bond-order (force field) gives Cd2 Se1 Te1 in P-4m2 (remark: without LO-TO splitting) an ω<sub>max</sub>(Γ) of 218 1/cm.

SevenNet-0 (machine-learned potential) predicts that hcp iridium in P6<sub>3</sub>/mmc (remark: without LO-TO splitting) has an ω<sub>max</sub>(Γ) of 103 1/cm.

In the lab, unstrained TiO2 (anatase, I41/amd) shows a highest zone-centre phonon of 639 cm⁻¹ (powder, Raman). PET-MAD-S 1.6 (machine-learned potential) gives anatase titanium dioxide in I4<sub>1</sub>/amd (-1.2% strain applied along the [001] axis) (remark: without LO-TO splitting) an ω<sub>max</sub>(Γ) of 596 1/cm.

SevenNet-0 (machine-learned potential) predicts that Mg1 S3 Se3 Zn5 in P3m1 (remark: without LO-TO splitting) has an ω<sub>max</sub>(Γ) of 322 1/cm.

SevenNet-l3i5+D3(BJ) (machine-learned potential) gives In2AlAsSb2 in P3m1 (at 6 GPa) (remark: without LO-TO splitting) an ω<sub>max</sub>(Γ) of 388 1/cm.

RPBE gives CsCl-type HfPt (remark: without LO-TO splitting) an ω<sub>max</sub>(Γ) of 97 1/cm.

PBE predicts that Al2 As1 P1 in R3m (+2.4% biaxial strain parallel to (0001), zero out-of-plane strain) (remark: without LO-TO splitting) has an ω<sub>max</sub>(Γ) of 393 1/cm.

Experiment gives unstrained Ge (4-layer polytype, P63/mmc) a highest zone-centre phonon of 299 cm⁻¹ (powder, Raman). Tersoff (force field) gives hexagonal-diamond Ge in P63/mmc (-0.8% biaxial strain in the (10-10) plane) (remark: without LO-TO splitting) an ω<sub>max</sub>(Γ) of 337 1/cm.